Computed values

hcp yttrium [P63/mmc]
functional: r2SCAN
resistivity from phonons at 300 K (in the basal plane): 89.58 μΩ cm
resistivity from phonons at 300 K (along c): 36.67 μΩ cm
electron-phonon coupling constant λ: 0.716
electrons' mean free path at 300 K: 1.968 nm
measured: resistivity 72 μΩ cm (hexagonal, in the basal plane), resistivity 35 μΩ cm (hexagonal, along c), electron–phonon coupling constant 0.3 (α)

Na2F [P-3m1]
functional: r2SCAN
resistivity from phonons at 300 K (in the basal plane): 3.330 μΩ cm
electrons' mean free path at 300 K: 57.83 nm

hexagonal close-packed lutetium
functional: PBEsol
resistivity from phonons at 300 K (in the basal plane): 52.82 μΩ cm
resistivity from phonons at 300 K (along c): 24.26 μΩ cm
electron-phonon coupling constant λ: 0.569
electrons' mean free path at 300 K: 2.727 nm
measured: resistivity 76.6 μΩ cm (in the basal plane, 295 K, handbook value), resistivity 34.7 μΩ cm (single crystal, along c, 298 K), electron–phonon coupling constant 0.31

NbSiAs [P4/nmm], biaxially strained by -3.6% in the (001) plane, cell otherwise fixed
functional: PBEsol
remark: doubtful: the k-mesh, or the interpolation on it, may be too coarse
resistivity from phonons at 300 K (in the basal plane): 21.72 μΩ cm
resistivity from phonons at 300 K (along c): 34.16 μΩ cm
electron-phonon coupling constant λ: 0.138
electrons' mean free path at 300 K: 19.21 nm
measured: unstrained NbSiAs (P4/nmm): resistivity 410 μΩ cm (300 K)

hexagonal close-packed tin
functional: PBEsol
remark: doubtful
resistivity from phonons at 300 K (in the basal plane): 15.51 μΩ cm
resistivity from phonons at 300 K (along c): 13.00 μΩ cm
electron-phonon coupling constant λ: 1.551
electrons' mean free path at 300 K: 5.055 nm
measured: Sn (I41/amd): electron–phonon coupling constant 0.7; Sn (tetragonal, I41/amd): resistivity 9.9 μΩ cm (single crystal, in the basal plane, 293 K), resistivity 13.3 μΩ cm (along c, 298 K)

HfWN2 [P-6m2]
functional: PBEsol
remark: doubtful
resistivity from phonons at 300 K (in the basal plane): 24.17 μΩ cm
resistivity from phonons at 300 K (along c): 233.2 μΩ cm
electron-phonon coupling constant λ: 0.147
electrons' mean free path at 300 K: 13.45 nm

TiTaNb2 [P4mm], same cell size and shape as TiTaMo2
functional: PBEsol
resistivity from phonons at 300 K (in the basal plane): 30.70 μΩ cm
resistivity from phonons at 300 K (along c): 39.94 μΩ cm
electron-phonon coupling constant λ: 1.659
electrons' mean free path at 300 K: 1.573 nm

hexagonal nickel(II) sulfide, pressure: 15 GPa
functional: r2SCAN
resistivity from phonons at 300 K (in the basal plane): 42.16 μΩ cm
resistivity from phonons at 300 K (along c): 21.67 μΩ cm
electrons' mean free path at 300 K: 3.867 nm

NaCl-type yttrium monosulfide, ε_biax = +0.8% in the (001) plane
functional: PBEsol
resistivity from phonons at 300 K (in the basal plane): 22.05 μΩ cm
resistivity from phonons at 300 K (along c): 19.98 μΩ cm
electron-phonon coupling constant λ: 0.641
electrons' mean free path at 300 K: 4.745 nm

SnCu2Sb [P-6m2]
functional: r2SCAN
resistivity from phonons at 300 K (in the basal plane): 9.358 μΩ cm
resistivity from phonons at 300 K (along c): 12.83 μΩ cm
electron-phonon coupling constant λ: 0.448
electrons' mean free path at 300 K: 10.55 nm

BaAu2 [P6/mmm]
functional: PBEsol
resistivity from phonons at 300 K (in the basal plane): 15.81 μΩ cm
resistivity from phonons at 300 K (along c): 32.10 μΩ cm
electron-phonon coupling constant λ: 0.308
electrons' mean free path at 300 K: 12.49 nm

NiAs-type SnCu [P63/mmc]
functional: PBEsol
resistivity from phonons at 300 K (in the basal plane): 5.012 μΩ cm
resistivity from phonons at 300 K (along c): 6.657 μΩ cm
electron-phonon coupling constant λ: 0.321
electrons' mean free path at 300 K: 17.02 nm

C15 TaV2, ε_biax = +3% in the (001) plane
functional: PBEsol
resistivity from phonons at 300 K (in the basal plane): 87.75 μΩ cm
resistivity from phonons at 300 K (along c): 73.64 μΩ cm
electron-phonon coupling constant λ: 0.738
electrons' mean free path at 300 K: 1.897 nm

Ag (silver), ε_biax = -1.5% in the (001) plane
functional: PBEsol
resistivity from phonons at 300 K (in the basal plane): 1.596 μΩ cm
resistivity from phonons at 300 K (along c): 1.606 μΩ cm
electron-phonon coupling constant λ: 0.119
electrons' mean free path at 300 K: 53.73 nm
measured: unstrained Ag (Fm-3m): resistivity 1.63 μΩ cm (bulk), resistivity 1.6 μΩ cm (300 K), electron–phonon coupling constant 0.11 (tunnelling)

Ti2NbCN2 [I4/mmm], same cell size and shape as Ti2VCN2
functional: PBEsol
resistivity from phonons at 300 K (in the basal plane): 8.712 μΩ cm
resistivity from phonons at 300 K (along c): 22.33 μΩ cm
electron-phonon coupling constant λ: 0.457
electrons' mean free path at 300 K: 7.840 nm

NbWGe4 [P4/mmm], same cell size and shape as VWGe4
functional: PBEsol
resistivity from phonons at 300 K (in the basal plane): 11.91 μΩ cm
resistivity from phonons at 300 K (along c): 33.30 μΩ cm
electron-phonon coupling constant λ: 0.193
electrons' mean free path at 300 K: 13.19 nm

Ti2InC MAX phase
functional: PBEsol
resistivity from phonons at 300 K (in the basal plane): 8.544 μΩ cm
resistivity from phonons at 300 K (along c): 38.48 μΩ cm
electron-phonon coupling constant λ: 0.127
electrons' mean free path at 300 K: 18.71 nm
measured: resistivity 20 μΩ cm (300 K), resistivity 20 μΩ cm (polycrystal, 295 K)

NaCl-type lanthanum monosulfide, ε_biax = +1% in the (001) plane
functional: r2SCAN
resistivity from phonons at 300 K (in the basal plane): 19.34 μΩ cm
resistivity from phonons at 300 K (along c): 17.68 μΩ cm
electron-phonon coupling constant λ: 0.441
electrons' mean free path at 300 K: 6.411 nm
measured: unstrained LaS (NaCl type, Fm-3m): resistivity 30 μΩ cm; unstrained LaS (cubic, Fm-3m): resistivity 25 μΩ cm

InAuAgSn [P3m1], same cell size and shape as InAuPdSn
functional: PBEsol
resistivity from phonons at 300 K (in the basal plane): 9.716 μΩ cm
resistivity from phonons at 300 K (along c): 14.69 μΩ cm
electron-phonon coupling constant λ: 0.455
electrons' mean free path at 300 K: 10.72 nm

Ni3C (nickel carbide) [P6322]
functional: PBEsol
resistivity from phonons at 300 K (in the basal plane): 18.26 μΩ cm
resistivity from phonons at 300 K (along c): 11.77 μΩ cm
electron-phonon coupling constant λ: 0.261
electrons' mean free path at 300 K: 6.523 nm

Ag3In [P-3m1]
functional: r2SCAN
remark: doubtful
resistivity from phonons at 300 K (in the basal plane): 5.569 μΩ cm

hcp rhenium, pressure: 7.5 GPa
functional: PBEsol
resistivity from phonons at 300 K (in the basal plane): 12.77 μΩ cm
resistivity from phonons at 300 K (along c): 8.980 μΩ cm
electron-phonon coupling constant λ: 0.633
electrons' mean free path at 300 K: 5.996 nm
measured: Re (P63/mmc) at ambient pressure: resistivity 17.5 μΩ cm (single crystal, in the basal plane, 275 K), electron–phonon coupling constant 0.46 (by McMillan's formula); Re (hcp, P63/mmc) at ambient pressure: resistivity 17.63 μΩ cm (single crystal, along c, 300 K)

NiAs-type lanthanum monoiodide
functional: PBEsol
resistivity from phonons at 300 K (in the basal plane): 20.31 μΩ cm
resistivity from phonons at 300 K (along c): 60.29 μΩ cm
electron-phonon coupling constant λ: 0.217
electrons' mean free path at 300 K: 10.90 nm

MoVC [P3m1], same cell size and shape as TaVC
functional: PBEsol
resistivity from phonons at 300 K (in the basal plane): 14.64 μΩ cm
resistivity from phonons at 300 K (along c): 11.61 μΩ cm
electron-phonon coupling constant λ: 0.300
electrons' mean free path at 300 K: 7.786 nm